crystal; symmetry; case; method; remark; result; measured
SrSnTeO6; P312; -; HLE17; -; effective mass of electrons 0.58 mₑ; -
tetragonal BaHf2As2; I4/mmm; -; HSE06 hybrid DFT; -; average volume per atom 26 A^3/atom; -
Al2Pd3Zn; P4/mmm; on the lattice of Mg2Pd3Zn; r2SCAN meta-GGA; without LO-TO splitting; highest Γ-point phonon frequency 264 cm⁻¹; -
rhombohedral KBiS2; R3m; external pressure of 3 GPa; GGA-PBEsol; -; calculated bandgap energy 1.4 eV; KBiS2 (R-3m): optical gap 1.55 eV (at room temperature, by diffuse reflectance, on a powder)
orthorhombic CaMgTi4O8; Amm2; -; GGA-PBEsol; -; calculated bandgap energy 0.0 eV; -
orthorhombic BaMgSe2; Cmcm; -; optB88-vdW; -; calculated smallest direct gap 2.181 eV; -
orthorhombic K4IBrCl2F4; Amm2; biaxially strained by -4.5% in the (001) plane; rev-vdW-DF2; -; average volume per atom 23 A^3/atom; -
hexagonal Sn2PbTe3; P6322; -; GGA-PBEsol; doubtful: the cell and its end members may not have kept one structure; ΔE_mix vs. P63/mmc PbTe and P63/mmc SnTe 4.075 meV atom⁻¹; -
monoclinic K2CdBr2Cl2; C2/m; -; vdW-DF2; -; bulk modulus 19 GPa; -
monoclinic MgPb2SnSe4; C2/m; external pressure of 3 GPa; HSE06 hybrid DFT; -; "lattice constant a 13.84 angstrom; lattice constant b 4.135 angstrom; c-axis lattice parameter 7.207 angstrom; density 7.149 g/cm^3; average nearest-neighbor distance 2.834 angstrom"; -
trigonal InAl2NAs2; P3m1; -; PET-OMAD-S (machine-learned potential); -; average volume per atom 20 A^3/atom; -
Pb3Hg2ZnS6; P3m1; -; HISS+SOC; -; "calculated smallest direct gap 1.424 eV; reciprocal of the direction-averaged inverse hole effective mass 0.354 mₑ"; -
Co2NiGa; F-43m; -; r2SCAN meta-GGA; -; "density 8.805 g/cm^3; average nearest-neighbor distance 2.471 angstrom; lattice constant a 5.706 angstrom; average Co-site bond length (8 nearest neighbors) 2.471 angstrom"; -
rhombohedral Zn5S3SeTe; R3m; -; MACE-MPA-0 (machine-learned potential); -; average volume per atom 23 A^3/atom; -
monoclinic Cu2HgSiSeTe3; Cm; -; PET-OMAD-S (machine-learned potential); -; "modulus of rigidity (Hill average) 20.14 GPa; Hill Young's modulus E_H 53.89 GPa; VRH Poisson's ratio 0.338; polycrystalline P-wave velocity 3.555 km/s; polycrystalline shear wave velocity 1.758 km/s; elastic Debye temperature θ_D 198.2 K"; -
tetragonal TaRhAuMn; I-4m2; -; r2SCAN meta-GGA; -; calculated bandgap energy 0.0 eV; -